First-principles data

tetragonal TaAg2Cu3 (P4mm) by r2SCAN+D3(BJ)-ATM → density of states within about 0.2 eV of the Fermi level 0.488 states/eV per atom
cotunnite hafnium(IV) oxide (Pnma), -1.2% biaxial strain in the (001) plane by DFT (r2SCAN) → static dielectric constant 24 [measured: HfO2 (phase not stated): static permittivity 25 (gate dielectric)]
orthorhombic La3AsS2 (Immm) by HSEsol → density of states within about 0.2 eV of the Fermi level 0.348 states/eV per atom, shear modulus (Hill average) 48.20 GPa, Young's modulus (Hill average) 121.8 GPa, Poisson's ratio (Hill average) 0.263, longitudinal speed of sound in a polycrystal 5.029 km/s, transverse speed of sound in a polycrystal 2.852 km/s
Nb6CN5 (P-31m) by rSCAN → formation energy -1.3 eV/atom
orthorhombic Rb3K3Hg3Te2Se (Imm2) by PET-OMAD-S+D3(BJ) (machine-learned potential) → volume 32 Å³/atom
tetragonal Ta2Zr5 (I4/mmm) by DFT (r2SCAN) → formation energy 0.1 eV/atom
CoC2N2S2 (C2/m), at 1 GPa by hybrid DFT (HSE06) → calculated band gap 2.7 eV [measured: CoC2N2S2 (C2/m) at ambient pressure: band gap 3.2 eV (powder, diffuse reflectance)]
orthorhombic LaLi4In (Cmmm) by DFT-PBEsol → lowest optical phonon at the zone centre (negative if imaginary) 46.31 cm⁻¹, electron-phonon coupling constant λ 0.448, electrons' mean free path at 300 K 4.041 nm
tetragonal BaCaAg2Te2F2 (P4mm) by DFT-PBEsol → volume 22 Å³/atom
tetragonal Sc3Ru2Al (P4/mmm) by DFT-PBEsol → formation energy -0.6 eV/atom
Rh3Co (Pm-3m) by PET-OMat-S (machine-learned potential) → lowest optical phonon at the zone centre (negative if imaginary) 144.6 cm⁻¹
NiSc2SiO6 (R-3) by hybrid DFT (HSE06) → highest zone-centre vibration of the computed cell 772.5 cm⁻¹, largest spin moment on one atom 1.744 μB
tetragonal caesium superoxide by DFT-PBEsol → volume 22 Å³/atom [measured: volume 24.55 Å³/atom (diffraction)]
α-lithium iodate, -0.8% biaxial strain in the (0001) plane by DFT (r2SCAN) (remark: without LO-TO splitting) → highest zone-center phonon 818 cm-1 [measured: unstrained LiIO3 (P63): highest zone-centre phonon 848 cm⁻¹ (single crystal, E1 polar mode, Raman)]
CuCd (Pnma), on the lattice of PdCd by SevenNet-0 (machine-learned potential) → lowest optical phonon at the zone centre (negative if imaginary) 45.54 cm⁻¹
ZrWGeSi3 (P4mm) by DFT (r2SCAN) → density of states within about 0.2 eV of the Fermi level 0.256 states/eV per atom, Drude plasma energy (mean over directions) 4.807 eV, Drude plasma energy (in the basal plane) 5.372 eV, Drude plasma energy (along c) 3.407 eV, resistivity times mean free path, ρλ (mean over directions) 16.30 10⁻¹⁶ Ω m², resistivity times mean free path, ρλ (in the basal plane) 13.15 10⁻¹⁶ Ω m²
monoclinic Mg4PtAu3Ga2 (C2) by DFT (r2SCAN) → volume 18 Å³/atom
hexagonal BaCaSe2 (P63/mmc) by SCAN+rVV10 → volume 31 Å³/atom
orthorhombic VGa (Cmcm) by DFT (r2SCAN) → volume 14 Å³/atom
BeCd3SeTe3 (R3m) by DFT-PBEsol (remark: without LO-TO splitting) → highest zone-center phonon 476 cm-1
hexagonal LaNi3Zn2 (P6/mmm) by HSEsol → calculated band gap 0.0 eV
Ge3Si2C (I-4m2) by GFN1-xTB (tight binding) (remark: without LO-TO splitting) → highest zone-center phonon 435 cm-1
trigonal SnGeHfO6 (P312) by SOGGA11 → formation energy -1.8 eV/atom
trigonal Sn3S3Se2Te (P3m1), on the lattice of Zr3S3Se2Te by vdW-DF3-opt2 → density of states within about 0.2 eV of the Fermi level 0.255 states/eV per atom
orthorhombic Ca3MgAg5La3 (Imm2) by DFT-PBEsol → density of states within about 0.4 eV of the Fermi level 0.748 states/eV per atom, shear modulus (Hill average) 19.67 GPa, Young's modulus (Hill average) 52.00 GPa, highest zone-centre vibration of the computed cell 214.3 cm⁻¹, energy of mixing from CaMg2La and CaAg2La in the Fm-3m structure 10.02 meV/atom, Poisson's ratio (Hill average) 0.322
tetragonal W2Al (I4/mcm) by DFT-PBEsol → volume 15 Å³/atom
monoclinic ScAg3As2O8 (C2/m) by r2SCAN+D3(BJ)-ATM+SOC → volume 13 Å³/atom
rhombohedral dimolybdenum nitride (Mo2N) (R-3m) by DFT-PBEsol → density 9.704 g/cm³, mean distance to the nearest neighbour 2.127 Å, lattice constant a 2.874 Å, lattice constant c 14.78 Å, mean distance from the Mo site to its 3 nearest neighbours 2.127 Å [measured: Mo2N (fcc, Fm-3m): density 9.46 g/cm³]
orthorhombic Nb3MoRu2 (Cmmm), -1.5% biaxial strain in the (001) plane by SOGGA → density of states within about 0.2 eV of the Fermi level 0.705 states/eV per atom, energy relative to the unstrained cell 9.355 meV/atom, mean in-plane stress, positive in tension -5.820 GPa
Na2Li2SnO4 (C2/m), +1.5% uniaxial strain along [100] by DFT (r2SCAN) → static dielectric constant 7
1T-hafnium(IV) selenide, -1% uniaxial strain along [11-20] by rev-vdW-DF2 → energy relative to the unstrained cell 0.918 meV/atom, uniaxial stress, positive in tension -1.146 GPa
SrCa2Mg6Sb6 (P-31m) by PET-OMat-S (machine-learned potential) → volume 30 Å³/atom